Within HSEsol, MgZn$_{2}$O$_{3}$ (P$\bar{3}$m1, #164) is found to have a calculated band-gap energy of 3.25 eV. Experiment gives MgZn2O3 (alloy, P63mc) a band gap of 3.99 eV (film, optical transmission).
Within SevenNet-0 (machine-learned potential), TlCoCrO6 (P312) is found to have a cell volume per atom of 11.4 Å^3/atom.
Within optPBE-vdW, Al5Zn (Pmma) is found to have a calculated band-gap energy of 0.00 eV.
Sr2RuCuZn6 (C2/m) (+1% biaxial strain in the (001) plane) was studied in PET-OMat-S (machine-learned potential), where its strain energy equals 0.735 meV per atom and its average in-plane stress (tensile positive) equals 0.554 GPa.
Cs$_{2}$LiScCl$_{6}$ (Fm$\bar{3}$m, #225) was studied in DFT-r2SCAN (remark: doubtful), where its conduction-band effective mass equals 2.69 m0.
Within DFT-PBEsol, Sr$_{2}$In$_{6}$Pb (P$\bar{3}$m1, #164) is found to have a cell volume per atom of 28.6 Å^3/atom.
Within SevenNet-l3i5 (machine-learned potential), Zr$_{6}$TiV$_{3}$Ag$_{2}$ (Cmcm, #63) (remark: not the ground state) is found to have a total-energy difference E − E(ordered I4mm) of 6.103 meV per atom.
Within MACE-MPA-0 (machine-learned potential), NiPd$_{3}$InSn (P3m1, #156) is found to have an elastic constant C$_{11}$ of 178.7 GPa, an elastic constant C$_{12}$ of 116.4 GPa, an elastic constant C$_{13}$ of 74.04 GPa, an elastic constant C$_{33}$ of 202.2 GPa and an elastic constant C$_{44}$ of 6.76 GPa.
SnSe$_{2}$ (P2$_{1}$/c, #14) was studied in rSCAN, where its calculated E$_{g}$ (direct) equals 1.869 eV. In the lab, SnSe2 (CdI2 type (C6), P-3m1) shows a smallest direct gap of 1.62 eV (direct transition, optical absorption).
Within PET-MAD-S 1.6 (machine-learned potential), Hf4N3 (C2/m) (remark: without LO-TO splitting) is found to have a top zone-centre optical mode of 553 cm⁻¹.
Within MS-PBEl, Ti$_{6}$HfAl (P$\bar{6}$m2, #187) (remark: doubtful: it includes the strain energy of another functional's geometry) is found to have a ΔH$_{f}$ of -0.07 eV atom⁻¹.
Within HISS, C15H15N3O2 (P-1) (at 1 GPa) is found to have a calculated E$_{g}$ (direct) of 2.267 eV and a directional harmonic mean hole mass ⟨1/m$_{h}$*⟩⁻¹ of 2.133 m0.
MgHg$_{2}$Te$_{3}$ (Cc, #9) was studied in DFT-HSE06, where its conduction-band effective mass equals 0.08 m0.
Within DFT-PBEsol, Nb$_{5}$W$_{4}$Co (P4/mmm, #123) is found to have a R at 589 nm of 62.25 %, a n at 589 nm of 2.988, a k (589 nm) of 3.970, a n at 193 nm of 1.018 and a k (193 nm) of 3.141.
Mg$_{7}$CdO$_{8}$ (R$\bar{3}$m, #166) was studied in DFT-r2SCAN, where its ΔH$_{f}$ equals -2.79 eV atom⁻¹.
Within EV93, Au2SiSe3 (Cmc21) (on the lattice of Ag2SiSe3) is found to have a directional harmonic mean hole mass ⟨1/m$_{h}$*⟩⁻¹ of 0.895 m0.